HSE12 predicts that a sheet of GeP (R3m) (2 layers) has a calculated lowest direct bandgap of 2.791 eV. In the lab, bulk GeP (C2/m) shows a band gap of 0.9 eV.
HSE gives a neutral Al_Sc center in ScMn2Al5 (I4/mmm) (32-atom cell) a density of electronic states g(E) within roughly 0.4 eV on either side of the Fermi level of 0.328 states/eV per atom, a spin polarization near the Fermi level of -16.64 %, a total spin magnetic moment of the cell of 27.14 Bohr magnetons and a maximum local spin moment of 3.704 Bohr magnetons.
HSE predicts that the (010) surface of Ba5ZnIn2 (Pbam) (7.1 Å film) has a density of electronic states g(E) within roughly 0.2 eV on either side of the Fermi level of 0.703 states/eV per atom.
r2SCAN+D3(BJ)-ATM predicts that a neutral V_Se center (site 8 of 9) in Hf3Zr2SSe9 (P3m1) (45-atom cell, from the pure elements) has an E_f of 3.79 eV.
PET-OMat-S (machine-learned potential) gives a neutral Cu_i center in K2Te5 (C2/m) (28-atom cell, K-rich) an E_f of 0.40 eV.
r2SCAN+SOC gives a Si_Ga center in V2GaC (P63/mmc) (1 in 8) a density of electronic states g(E) within roughly 0.4 eV on either side of the Fermi level of 0.560 states/eV per atom.
GGA-PBEsol predicts that Hf substituting for Ta in Ta2V3Rh (P63/mmc) (1 in 12) has a density of electronic states g(E) within roughly 0.4 eV on either side of the Fermi level of 0.944 states/eV per atom.
GGA-PBEsol gives Sc4CSeS2 (Cmmm) a formation enthalpy of -1.69 eV/atom.
GGA-PBEsol predicts that a Hf_Zr center in Zr2CuAl5 (Pbam) (1 in 8) has a density of electronic states g(E) within roughly 0.4 eV on either side of the Fermi level of 0.271 states/eV per atom.
r²SCAN gives R-Nb2O5 (C2/m) a formation enthalpy of -2.88 eV/atom. Experiment gives Nb2O5 (Ta2O5 type) a formation enthalpy of -1904 kJ/mol (298 K).
GGA-PBEsol predicts that KRbU2O6 (Fm-3m) has a calculated largest Eg near the Fermi energy of 2.118 eV and a calculated E_gap (HOMO-LUMO) of 0.288 eV.
PET-OMat-S (machine-learned potential) gives HfFeNi4 (R3m) a Hill shear modulus of 77.39 GPa, an E_VRH of 202.7 GPa, a maximum phonon frequency at Γ (simulation cell) of 392.5 cm⁻¹, an alloy formation enthalpy from the F-43m parent compounds HfFe5 and HfNi5 of 28.55 meV/atom, a Poisson's ratio (Voigt–Reuss–Hill average) of 0.309 and a polycrystalline longitudinal sound velocity of 5.216 km/s.